Formula  Space group  Case  measured  Method  Remark  Result
Cu₅Co₃  P4/mmm  -  -  EAM (force field)  -  lowest optical phonon frequency at Γ (imaginary shown as negative) 67.81 cm-1
PtLaCd₂  Cmcm  -  -  optB88-vdW  doubtful: it includes the strain energy of another functional's geometry  formation enthalpy -0.7 eV per atom
TaAg₂LiSe₄  I-4  -4.5% axial strain along [100] at fixed cross-section  -  PET-OMat-S+D3(BJ) (machine-learned potential)  -  strain energy 8.894 meV per atom; uniaxial stress σ (positive in tension) -2.575 GPa
Rb2GeH5F  I4mm  on the lattice of Rb2SiH5F  -  DFT (PBEsol)  -  arithmetic mean of the Voigt and Reuss shear moduli 9.58 GPa; Young's modulus (Voigt–Reuss–Hill average) 24.83 GPa; single-crystal elastic constant C11 37.97 GPa; single-crystal elastic constant C12 14.17 GPa; single-crystal elastic constant C13 13.41 GPa
GaCr₂N  R3m  FM state  GaCr2N (P63/mmc): ordered moment 1.56 μB (for Cr, 6 K, neutron powder diffraction)  SOGGA  -  mean density of states in a window of roughly ±0.4 eV centred on EF 1.020 states/eV per atom; spin polarization around the Fermi energy 8.68 %; highest spin moment of any atom 0.284 Bohr magnetons
Zr₄N₃  R-3m  -  -  DFT (PBEsol)  -  cell volume per atom 14 Å3/atom
Hf₃SnPb₂O₉  Cmmm  -  -  r2SCAN meta-GGA  -  crystal density 9.634 g/cm³; avg. NN distance rNN 2.208 Å; unit cell dimension a 5.821 Å; b 17.46 Å; c lattice constant 4.113 Å; average of the 6 shortest interatomic distances from the Hf site 2.058 Å
SnIn₄Te₄  Pa-3  -  -  PET-MAD-S 1.6 (machine-learned potential)  -  bulk modulus K 26 GPa
B11 TiAu  P4/nmm  -  -  rSCAN  -  mean density of states in a window of roughly ±0.2 eV centred on EF 0.495 states/eV per atom; mean magnitude of the group velocity on the Fermi surface 4.197 10⁵ m/s
PbCoRh₂  I4/mmm  -  -  DFT-LDA  without LO-TO splitting  highest Γ-point phonon frequency 216 cm-1
ordered Hg₀.₂₅Cd₀.₇₅S₀.₈₇₅Se₀.₁₂₅  P3m1  -  -  r2SCAN0  -  calculated minimum vertical band gap 2.169 eV; median optical excitation energy 7.318 eV
RuNi3  Pm-3m  -  -  PET-OMat-S (machine-learned potential)  without LO-TO splitting  highest Γ-point phonon frequency 247 cm-1
Zr₂Hf₃N₄  C2/m  at 2.5 GPa  -  MS-B86bl  -  mean density of states in a window of roughly ±0.2 eV centred on EF 0.349 states/eV per atom
CS2  P42/mnm  at 1.5 GPa  -  DFT-LDA  -  lowest optical phonon frequency at Γ (imaginary shown as negative) 78.25 cm-1
Ir6SnGe  P4/nbm  -  -  DFT-LDA  -  mean density of states in a window of roughly ±0.4 eV centred on EF 0.702 states/eV per atom
Bi₂SeTe₂  R3m  -  -  r2SCAN+rVV10  -  cell volume per atom 33 Å3/atom